First-principles data

r2SCAN-L run on tetragonal Ba2TaSnO6 in P4/mmm, #123, at 4 GPa finished: V/N = 14 Å³/atom
r2SCAN run on tetragonal LuTa2Ru3 in P4/mmm, #123 finished: V/N = 17 Å³/atom
LDA run on BaBi2ZrO6 in R-3, at 1.5 GPa finished: V/N = 16 Å³/atom
LDA run on Cu6GaGe in P-6m2 finished: V/N = 12 Å³/atom
GAM run on tetragonal Sc2Ag3 in I4/mmm, #139 finished: V/N = 21 Å³/atom
r2SCAN+D3(BJ) run on rhombohedral Mg3AlGaSe6 in R3m, #160, -1.5% uniaxial strain along [1-100] finished: V/N = 24 Å³/atom
vdW-DF-cx run on hexagonal Sb2Te, -0.75% biaxial strain in the (10-10) plane finished: V/N = 31 Å³/atom
AM05 run on quaternary Heusler MnCoNiSn in F-43m, -0.5% biaxial strain in the (001) plane finished: V/N = 13 Å³/atom
PET-MAD-S 1.6 (machine-learned potential) run on tetragonal Al in I4/mmm, #139 finished: V/N = 16 Å³/atom [experiment: Al (Fm-3m): volume = 16.60 Å³/atom (diffraction)]
PET-OMat-S (machine-learned potential) run on Rh2Ni4AlGe5 in I4/mmm finished: V/N = 13 Å³/atom
SOGGA run on In3BN4 in P-43m finished: V/N = 12 Å³/atom
HSE06 run on Hg4CdSe2Te3 in Imm2, -1% biaxial strain in the (010) plane finished: V/N = 32 Å³/atom